Calculated properties

Task: estimate the HSE result for ZrS₂O₈ [P3̄m1, trigonal].
Answer: computed E_g 5.55 eV

Task: estimate the HSE result for Sr₄As₄O₅Se₅ [C2, monoclinic].
Answer: computed E_g 2.57 eV

Q: What does DD-r2SCANH with spin-orbit coupling give for CuBaLi₃Se₃ [Pmm2, orthorhombic]?
A: The computed E_g is 2.34 eV.

Task: estimate the HSE result for IrTe₆Br₃ [R3̄c, rhombohedral].
Answer: computed E_g 1.87 eV

Task: estimate the HSEsol result for CuCsTe [P6₃/mmc, hexagonal].
Answer: computed E_g 1.47 eV

Q: What does HSE give for Cs2Te [P63/mmc]?
A: The computed E_g is 2.45 eV.
Experimentally, Cs2Te (Pnma) has a band gap of 3.3 eV.

Task: estimate the HSE result for LiTaO3 [R-3c].
Answer: computed E_g 4.84 eV
When LiTaO3 (R3c) is measured, the band gap is 4.7 eV.

Task: estimate the GW (G0W0@r2SCAN) result for Ba₄O₃F₂ [C2/m, monoclinic].
Answer: computed E_g 4.80 eV

Task: estimate the HSE result for Tl₃KF₆ [R3, rhombohedral].
Answer: computed E_g 4.28 eV

Q: What does HSE give for Au₃BiBr₆ [R3̄, rhombohedral]?
A: The computed E_g is 3.30 eV.

Q: What does HSE give for GeNCl [P3m1]?
A: The computed E_g is 1.86 eV.

Task: estimate the HSE result for ScSbO₄ [I4̄, tetragonal].
Answer: computed E_g 5.55 eV

Q: What does r2SCAN+rVV10 give for Cu₂HgC₄N₄ [P1, triclinic]?
A: The computed E_g is 1.67 eV.

Task: estimate the r²SCAN result for MgB₂C₂ [Pnma, orthorhombic].
Answer: computed E_g 1.53 eV

Task: estimate the r²SCAN result for Tm₂Ba₃O₆ [R3, rhombohedral] (remark: 4f levels left out).
Answer: computed E_g 3.12 eV

Task: estimate the HSE result for BaCa2Br6 [Pnma].
Answer: computed E_g 5.94 eV

Task: estimate the r²SCAN result for CaAuSi [Imm2].
Answer: computed E_g 0.00 eV

Task: estimate the HSE result for Zn₃K₂Se₄ [C222, orthorhombic].
Answer: computed E_g 2.66 eV
In the lab, Zn3K2Se4 (P2/c) shows a band gap of 3.0 eV (powder, diffuse reflectance).

Task: estimate the HSE result for InBaGeH [P3m1, trigonal].
Answer: computed E_g 0.83 eV

Task: estimate the r²SCAN result for Au₄Ca₅ [P2₁/c, monoclinic].
Answer: computed E_g 0.00 eV

Task: estimate the DD-RSH-CAM with spin-orbit coupling result for LuCsSiS₄ [P2₁2₁2₁, orthorhombic].
Answer: computed E_g 4.95 eV

Q: What does r²SCAN give for LuF₃ [Pm3̄m, cubic]?
A: The computed E_g is 6.65 eV.

Task: estimate the r2SCAN+rVV10 result for chalcopyrite CdGeAs₂.
Answer: computed E_g 0.16 eV
In experiments on CdGeAs2 (I-42d), the band gap is 0.53 eV.

Task: estimate the HSE result for β-SiBr₄.
Answer: computed E_g 5.37 eV